Computed values

Compound, Space group, System, Theory, Remark, Result, measured
Ga2ScAlO6, P4/mmm, -, r²SCAN, -, DOS within ~0.2 eV of EF 0.534 states/eV per atom, -
TaWC, #12, -3.6% biaxial strain in the (001) plane, GGA-PBE, -, largest W–ligand distance in the first coordination shell 2.152 angstrom; strain component in the direction normal to (001) 2.634 %, -
PbZnSSe, #156, -3% uniaxial strain along [0001], LDA, without LO-TO splitting, highest optical phonon frequency at Γ 262 cm^-1, -
PdGeAs, #216, -, r²SCAN, -, lowest ω_opt(Γ) (< 0 if imaginary) 116.3 cm^-1, -
YTiO₃, #194, -, GGA-PBE, -, V/N 12.9 Å^3/atom, "YTiO3 (Pnma): volume 11.55 Å³/atom (293 K, diffraction)"
BC8 Sn, -, -, GGA-PBEsol, -, V/N 33.3 Å^3/atom, Sn (I41/amd): volume 27.05 Å³/atom (diffraction)
Mn₄Pt₃Si, #5, -, GGA-PBE, -, a-axis lattice constant 11.59 angstrom; b-axis lattice constant 7.019 angstrom; c-axis lattice parameter 6.883 angstrom; angle between the a and c axes of the conventional cell 122.3 degrees, -
Fe₉PtSn₂, #65, +2.4% uniaxial strain along [100], GGA-PBEsol, -, magnetic moment 1.78 μB/atom, -
Li4H3O3I, P21/m, -, GGA-PBE, -, lowest ω_opt(Γ) (< 0 if imaginary) 43.40 cm^-1; average ε∞ 2.607; orientationally averaged refractive index in the long-wavelength limit 1.614, -
Al₂GaP₂As, #156, -1% uniaxial strain along [11-20], MACE-MPA-0+D3(BJ) (machine-learned potential), -, V/N 20.9 Å^3/atom, -
cubic perovskite SrTiO₃, -, +1% uniaxial strain along [110], PET-MAD-S 1.6 (machine-learned potential), -, V/N 12.0 Å^3/atom, unstrained SrTiO3 (Pm-3m): volume 11.91 Å³/atom (diffraction)
orthorhombic tridymite (SiO₂), #20, -0.75% biaxial strain in the (001) plane, HSE06@PBE, -, theoretical minimum direct band gap 7.461 eV, "unstrained SiO2 (P42/mnm): optical gap 8.75 eV (single crystal, 290 K, optical absorption threshold)"